DFT results

r²SCAN gives orthorhombic Cu$_{3}$AsS$_{4}$ a volume of 18.1 Å³ per atom. As measured, Cu3AsS4 (Pmn21) has a volume of 18.37 Å³/atom (diffraction).

PET-OMat-S (machine-learned potential) predicts that GeSi$_{3}$C$_{3}$Sn (P3m1) (-1.2% equibiaxial strain in (11$\bar{2}$0)) has a volume of 14.0 Å³ per atom.

Buckingham (force field) gives titanium dioxide-II (Pbcn) (-1.2% equibiaxial strain in (010)) a volume of 9.9 Å³ per atom. Experiment gives unstrained TiO2 (P42/mnm) a volume of 10.41 Å³/atom (diffraction).

SevenNet-0 (machine-learned potential) gives HgZnSe$_{2}$ (P3m1) (+0.8% equibiaxial strain in (0001)) a volume of 27.3 Å³ per atom.

GGA-PBEsol gives Co$_{2}$PAs (Pmc2$_{1}$) (-3.6% equibiaxial strain in (001)) a volume of 11.6 Å³ per atom.

GGA-PBE gives YLuSe2F2 (R-3m, no. 166) a volume of 21.0 Å³ per atom.

PET-OMAD-S (machine-learned potential) predicts that Ti$_{4}$CN$_{3}$ (P4/mmm) (ε_[001] = +2%, uniaxial) has a volume of 9.5 Å³ per atom.

PET-OMat-S (machine-learned potential) predicts that MgNiF$_{4}$ (Cmmm) has a volume of 11.4 Å³ per atom.

GGA-PBEsol gives Co4NiSn10 (I4/mmm) a volume of 19.2 Å³ per atom.

SevenNet-0 (machine-learned potential) predicts that niobium carbide (F$\bar{4}$3m) has a volume of 14.4 Å³ per atom. As measured, NbC (Fm-3m) has a volume of 11.16 Å³/atom (diffraction).

PET-OMat-S (machine-learned potential) predicts that In$_{3}$Al$_{2}$P$_{5}$ (I$\bar{4}$m2) (-1% equibiaxial strain in (001)) has a volume of 23.8 Å³ per atom.

WC predicts that NaCuAs (P6$_{3}$/mmc) has a volume of 20.1 Å³ per atom.

GGA-PBE gives CdSc2O4 (Fd-3m) a volume of 13.4 Å³ per atom.

MACE-MPA-0 (machine-learned potential) gives TaMo (Cmmm) a volume of 16.8 Å³ per atom.

EAM (force field) predicts that WMoCuAl$_{5}$ (P4/mmm) (-1.5% equibiaxial strain in (110)) has a volume of 15.8 Å³ per atom.

GGA-PBEsol gives LaIrSi$_{3}$ (I4mm) a volume of 17.8 Å³ per atom. Experimentally, it has a volume of 17.99 Å³/atom (diffraction).

PET-OMat-S (machine-learned potential) gives Al$_{7}$N$_{2}$P$_{3}$As$_{2}$ (Imm2) a volume of 17.9 Å³ per atom.

PET-OMAD-S (machine-learned potential) gives CdMg$_{5}$S$_{3}$Te$_{3}$ (P3m1) a volume of 27.7 Å³ per atom.

rigid-ion Morse (force field) gives ZnSiO3 (R32) (+4.5% uniaxial strain along [11-20]) a volume of 9.1 Å³ per atom. In experiments on unstrained ZnSiO3 (C2/c), the volume is 11.05 Å³/atom (diffraction).

GFN1-xTB (tight binding) gives Sn$_{8}$Ge$_{7}$C (F$\bar{4}$3m) a volume of 25.9 Å³ per atom.

MACE-MPA-0 (machine-learned potential) gives BaSrIrO$_{4}$ (I4mm) a volume of 15.1 Å³ per atom.

GGA-PBEsol predicts that Sr2TiSnO6 (P4/mmm) has a volume of 12.6 Å³ per atom.

PET-OMAD-S (machine-learned potential) predicts that MgZnO$_{2}$ (P4/mmm) (+1% equibiaxial strain in (001)) has a volume of 9.7 Å³ per atom.

r²SCAN predicts that zinc phosphide (Ia$\bar{3}$) has a volume of 18.2 Å³ per atom. As measured, Zn3P2 (P42/nmc) has a volume of 18.59 Å³/atom (diffraction).

GGA-PBE predicts that Cd$_{4}$Al$_{6}$O$_{12}$S (I$\bar{4}$3m) (ε_[111] = -3%, uniaxial) has a volume of 15.4 Å³ per atom.

SevenNet-l3i5 (machine-learned potential) gives CSiO$_{4}$ (P$\bar{3}$m1) a volume of 14.1 Å³ per atom.

PET-OMat-S (machine-learned potential) gives Y2CoTiO6 (Fm-3m) a volume of 11.5 Å³ per atom.

PET-OMAD-S (machine-learned potential) predicts that strontium hafnate (P4/mbm) has a volume of 13.5 Å³ per atom.

GFN1-xTB (tight binding) predicts that MnP-type NiSi (Pnma) (+2% biaxial strain in the (001) plane) (remark: doubtful: it relaxed to a cell whose proportions differ from the given one's by over 8%) has a volume of 14.2 Å³ per atom. When unstrained NiSi (Pnma) is measured, the volume is 12.15 Å³/atom (diffraction).

PBE+D3(BJ) predicts that Al$_{2}$NP (R3m) has a volume of 14.9 Å³ per atom.

PET-OMat-S (machine-learned potential) predicts that HfVTiN3 (P-3m1) (P-3m1 order with 33% unlike pairs) has a volume of 10.1 Å³ per atom.

GGA-PBEsol predicts that CeMoSi (P4/nmm) has a volume of 19.4 Å³ per atom.